First-principles data

| compound | symmetry | system | method | remark | volume [Å³/atom] | experimental value |
|---|---|---|---|---|---|---|
| As2SO2 | P1 | P1 order with 44% unlike pairs | SevenNet-l3i5+D3(BJ) (machine-learned potential) | - | 19.9 | - |
| Cr-Pt-Sn compound CrPt2Sn | Fm-3m | - | DFT (r2SCAN) | not the ground state | 16.5 | - |
| Fe-Cu compound Fe7Cu | Fm-3m | - | HSE12s | - | 13.2 | - |
| cadmium mercury zinc telluride (CdHgZn4Te6) | P3m1 | - | Stillinger-Weber (force field) | - | 30.1 | - |
| Co3Ni5B8 | Cm | - | DFT (r2SCAN) | - | 7.8 | - |
| Hf-Ru-Zn compound Hf3Ru4Zn | R-3m | - | SevenNet-0 (machine-learned potential) | - | 16.3 | - |
| Rb2SnSe2O8 | R-3m | - | DFT (r2SCAN) | - | 16.1 | - |
| AgIn3Sb2Se2 | P-4m2 | - | MACE-MPA-0 (machine-learned potential) | - | 32.6 | - |
| Rb-Hg-Bi compound RbHg4Bi3 | P4/mmm | - | DFT-LDA | - | 30.7 | - |
| yttrium molybdenum oxide (Y3MoO6) | R-3 | - | DFT (PBEsol) | doubtful: a missing or small moment may come from starting with too little spin, or none | 12.9 | - |
| CuGaSnSe4 | I-4 | - | DFT (PBEsol) | - | 24.3 | - |
| Zr2P2Te | Immm | - | DFT (PBEsol) | - | 24.0 | - |
| NbV4Rh5 | P4/mmm | - | PET-OMat-S (machine-learned potential) | - | 14.2 | - |
| Ru2Ga2Ge | P-3m1 | - | DFT (r2SCAN) | - | 15.5 | - |
| Sr4As2ClBr | P-1 | ordered P-1 structure | hybrid DFT (HSE06) | - | 32.5 | - |
| cadmium zinc sulfide (Cd3ZnS4) | R-3m | - | DFT (r2SCAN) | - | 19.3 | - |
| Y-Pd-Zn compound YPd2Zn | P6_3/mmc | - | PET-OMAD-S (machine-learned potential) | - | 18.1 | - |
| Mg3Y3RhCuZn | P-62c | - | DFT (r2SCAN) | - | 21.4 | - |
| C4H10NO5Re | Pca2_1 | at 1.5 GPa | HSE06+D3 | - | 8.7 | C4H10NO5Re (Pca21) at ambient pressure: volume 9.40 Å³/atom (100 K, diffraction) |
| zinc indium gallium germanide (Zn2In2GaGe) | P1 | - | DFT (r2SCAN) | - | 19.9 | - |
| Ta-Pt-Ni compound TaPt2Ni | I4/mmm | uniaxial strain ε = +3% along [001] | BEEF-vdW | - | 15.1 | - |
| In2Ga2ZnCuO8 | Pm | uniaxial strain ε = -1% along [010] | DFT (r2SCAN) | - | 11.6 | - |
| SiSb3 | R-3m | - | DFT (r2SCAN) | - | 28.7 | - |
| zirconium aluminum carbide (Zr3AlC) | Pm-3m | under biaxial strain of +1% in the (001) plane | N12 | - | 18.2 | - |